{"formula": "hcp Cu", "measured": "Cu (Fm-3m): Young's modulus 117 GPa (hard temper), longitudinal speed of sound 4700 m/s (typical value), transverse speed of sound 2260 m/s (mean value); Cu (fcc, Fm-3m): shear modulus 45 GPa, Poisson's ratio 0.35 (293 K)", "xc": "GFN1-xTB (tight binding)", "shear modulus (Hill average) [GPa]": 18.64, "Young's modulus (Hill average) [GPa]": 51.53, "energy relative to the I4/mmm structure [meV/atom]": -15.56, "Poisson's ratio (Hill average)": 0.382, "longitudinal speed of sound in a polycrystal [km/s]": 3.600, "transverse speed of sound in a polycrystal [km/s]": 1.573}
{"formula": "Nb4WCN4", "sg": "R3m", "xc": "PBE", "density of states within about 0.2 eV of the Fermi level [states/eV per atom]": 0.435}
{"formula": "ordered Sr0.5Ca0.5MnO3", "sg": "Fm-3m", "case": "constrained to the SrCaTi2O6 lattice", "xc": "PBE", "remark": "doubtful", "density of states within about 0.2 eV of the Fermi level [states/eV per atom]": 0.274, "spin polarisation near the Fermi level [%]": 67.80}
{"formula": "trigonal Te", "case": "+2% uniaxial strain parallel to [1-100]", "measured": "unstrained Te (P3121): volume 33.99 Å³/atom (diffraction)", "xc": "PBE+D3(BJ)", "volume [Å³ per atom]": 32.3}
{"formula": "ordered Cd0.5Zn0.5Al2O4", "sg": "F-43m", "xc": "SevenNet-l3i5 (machine-learned potential)", "energy of formation [eV per atom]": -2.52}
{"formula": "Hg2HfSe4", "sg": "I-4", "xc": "PBEsol", "energy of formation [eV per atom]": -0.50}
{"formula": "TlIn2P3", "sg": "I-4m2", "xc": "PET-OMat-S (machine-learned potential)", "elastic constant C44 [GPa]": 37.98, "Poisson's ratio (Hill average)": 0.280, "longitudinal speed of sound in a polycrystal [km/s]": 4.106, "transverse speed of sound in a polycrystal [km/s]": 2.269, "elastic Debye temperature [K]": 250.5}
{"formula": "tantalum carbide TaC", "sg": "P-62m", "xc": "PBEsol", "density of states within about 0.2 eV of the Fermi level [states/eV per atom]": 0.638}
{"formula": "InGa2Sb2As", "sg": "P3m1", "case": "-0.5% biaxial strain in the (11-20) plane", "xc": "PBEsol", "density of states within about 0.2 eV of the Fermi level [states/eV per atom]": 0.082, "energy relative to the unstrained cell [meV/atom]": 0.476, "mean in-plane stress, positive in tension [GPa]": -0.499}
{"formula": "BiSbSeTe2", "case": "2D form, uniaxially strained in-plane by +1.5%, normal to a shortest lattice vector", "xc": "r2SCAN", "electron affinity [eV]": 4.55}
{"formula": "ordered Hf0.25Zr0.75O2", "sg": "C222", "case": "biaxial ε∥ = +3%, (100) plane", "xc": "PBE", "volume [Å³ per atom]": 14.8}
{"formula": "t-ZrO2", "case": "(110) biaxial strain, ε∥ = -3.6%, ε⊥ = 0", "xc": "rigid-ion Morse (force field)", "remark": "doubtful", "energy relative to the unstrained cell [meV/atom]": 78.14, "mean in-plane stress, positive in tension [GPa]": -34.49}
{"formula": "GeC", "sg": "P63/mmc", "xc": "optB86b-vdW", "mean electron mass [electron masses]": 0.49}
{"formula": "δ3-MoN", "case": "(0001) biaxial strain, ε∥ = +1%, ε⊥ = 0", "xc": "r2SCAN", "density of states within about 0.4 eV of the Fermi level [states/eV per atom]": 0.382}
{"formula": "MnNbSe4", "sg": "P-6m2", "xc": "LDA", "remark": "doubtful: it includes the strain energy of another functional's geometry", "energy of formation [eV per atom]": -0.57}
{"formula": "tin oxide SnO2", "sg": "P6222", "measured": "SnO2 (P42/mnm): volume 11.92 Å³/atom (diffraction)", "xc": "PBE", "volume [Å³ per atom]": 23.2}
{"formula": "hollandite KIr4O8", "sg": "I4/m", "case": "+1% uniaxial strain parallel to [001]", "measured": "unstrained KIr4O8 (I4/m): a = 10.049, c = 3.15 Å (110 K, diffraction)", "xc": "PBE", "lattice constant a [Å]": 10.05, "lattice constant c [Å]": 3.245, "density [g/cm³]": 9.487, "mean distance to the nearest neighbour [Å]": 2.078, "shortest distance from Ir to its first shell of neighbours [Å]": 1.971, "longest distance from Ir to its first shell of neighbours [Å]": 2.087}
{"formula": "K3NbO8", "sg": "I-42m", "xc": "PBE0@PBE", "calculated band gap [eV]": 5.89}
{"formula": "PbHfO2S", "sg": "P4/mmm", "case": "at a pressure of 2.5 GPa", "xc": "PET-OMAD-S (machine-learned potential)", "volume [Å³ per atom]": 16.7}
{"formula": "tetragonal GeO2", "measured": "volume 9.26 Å³/atom (diffraction)", "xc": "WC", "volume [Å³ per atom]": 9.7}
{"formula": "HfNbW2Si4", "sg": "Pmm2", "xc": "PBE", "volume [Å³ per atom]": 16.0}
{"formula": "rubidium lanthanum sulfide RbLaS2", "sg": "R-3m", "case": "-1.6% uniaxial strain parallel to [0001]", "xc": "PBEsol", "mean electron mass [electron masses]": 0.64}
{"formula": "Ga2AlPAs2", "sg": "Pm", "xc": "r2SCAN", "calculated band gap [eV]": 1.54}
{"formula": "C15b Laves phase MgCu4Sn", "case": "+1.5% uniaxial strain parallel to [110]", "xc": "PBE", "remark": "doubtful", "density of states within about 0.2 eV of the Fermi level [states/eV per atom]": 0.153}
{"formula": "BaSrTiSnO6", "sg": "F-43m", "xc": "HSE06", "calculated smallest direct gap [eV]": 4.766}
{"formula": "ordered KTa0.5Nb0.5O3", "sg": "R3m", "case": "biaxial ε∥ = +3%, (0001) plane", "xc": "PW91", "remark": "doubtful", "hole mass (harmonic mean over directions) [m_e]": 1.668}
{"formula": "Ag", "sg": "Im-3m", "xc": "PBE", "remark": "doubtful", "density of states within about 0.2 eV of the Fermi level [states/eV per atom]": 0.291}
{"formula": "lithium tin silicide LiSn2Si4", "sg": "Amm2", "xc": "SevenNet-l3i5 (machine-learned potential)", "remark": "doubtful: it includes the strain energy of another functional's geometry", "energy of formation [eV per atom]": 0.19}
{"formula": "Sc2Mn2N3Cl3", "sg": "P-6m2", "xc": "HSEsol", "calculated band gap [eV]": 0.00}
{"formula": "Cd5SeTe4", "sg": "I-4", "measured": "Cd5SeTe4 (alloy, F-43m): band gap 1.43 eV (photoluminescence)", "xc": "PBE", "calculated band gap [eV]": 0.58}
{"formula": "rock salt TaN", "measured": "TaN (P6/mmm): volume 11.28 Å³/atom (diffraction)", "xc": "PBEsol", "volume [Å³ per atom]": 10.5}
{"formula": "ordered W0.5Mo0.5Te2", "case": "2D form, uniaxially strained in-plane by +0.75%, normal to a shortest lattice vector", "xc": "PET-OMat-S (machine-learned potential)", "energy relative to the unstrained cell [meV/atom]": 0.427, "uniaxial stress, positive in tension [N/m]": 0.532}